First-principles data

According to MACE-MPA-0 (machine-learned potential), a neutral Ta_Mo center in hexagonal NbMo2TaS8 [P-6m2] (36-atom cell, from the pure elements) (remark: doubtful: it includes the strain energy of another functional's geometry) has a ΔE_f of -0.6 eV.

At the PBE level, the (11-20) surface of Sn3SeTe2 [P-3m1] (6.7 Å film) shows an electron work function of 4.2 eV.

At the HSE06@PBE level, the (11-20) surface of trigonal ordered Mg0.5Zn0.5O [P3m1] (8.2 Å film) shows a valence band maximum below the vacuum level of 7.2 eV.

According to r²SCAN+D3(BJ), tetragonal Ba2ZrSnO6 [P4/mmm] has a calculated max. energy gap near E_F of 4.097 eV and a calculated energy gap between occupied and unoccupied states of 4.097 eV. In experiments on BaZr0.5Sn0.5O3 (alloy, Pm-3m), the band gap is 4.2 eV (UV-vis diffuse reflectance at room temperature).

According to rSCAN, orthorhombic ordered AlAs0.75Sb0.25 [Pmm2] (remark: doubtful: it includes the strain energy of another functional's geometry) has a formation energy of -0.5 eV per atom.

According to optB88-vdW, rhombohedral BaSnPCl [R3m] has a volume per atom of 32 A^3/atom.

At the r2SCAN level, a neutral S_Ag center in orthorhombic Na3AgS2 [Ibam] (24-atom cell) shows a total spin magnetic moment of the cell of 0.999 μB and a largest local spin magnetic moment μ_spin of 0.284 μB.

At the r2SCAN level, tetragonal ordered Sc0.5Al0.5N [P4/mmm] shows a volume per atom of 10 A^3/atom.

At the PET-OMAD-S (machine-learned potential) level, a freestanding sheet of monoclinic Zn2Sn2Se3Te3 [Cm] (1 layer) (remark: doubtful: it includes the strain energy of another functional's geometry) shows a formation energy of -0.2 eV per atom.

According to PBE, cubic Ta3SiGe4 [P-43m] has a formation energy of 0.9 eV per atom.

According to rev-vdW-DF2, Nb substituting for Ti in TiMoSe4 [P-6m2] (11.1% Nb) has a N(E) within ~0.4 eV of E_F of 0.338 states/eV per atom.

According to HSE06@PBE, a freestanding sheet of monoclinic BiSbS3 [P21/m] (1 layer) has a calculated energy gap of 1.3 eV.

At the PBEsol level, monoclinic Li4Hf2MoWO12 [C2] (remark: doubtful: it includes the strain energy of another functional's geometry) shows an enthalpy of mixing ΔH_mix from the C2 end members Li2HfMoO6 and Li2HfWO6 of -0.036 meV per atom.

At the HSE03 level, a freestanding sheet of rhombohedral MnBiSbTe4 [R3m] (2 layers) shows a largest local spin magnetic moment μ_spin of 4.422 μB.

According to PBE+D3(BJ), a neutral v_Sb center (5-fold site) in monoclinic Sb2AsS2 [C2/m] (30-atom cell) has a N(E) within ~0.4 eV of E_F of 0.337 states/eV per atom.

According to r²SCAN+D3(BJ), orthorhombic ordered InTe0.5Se0.5 [Pmn21] has a calculated energy gap of 0.7 eV.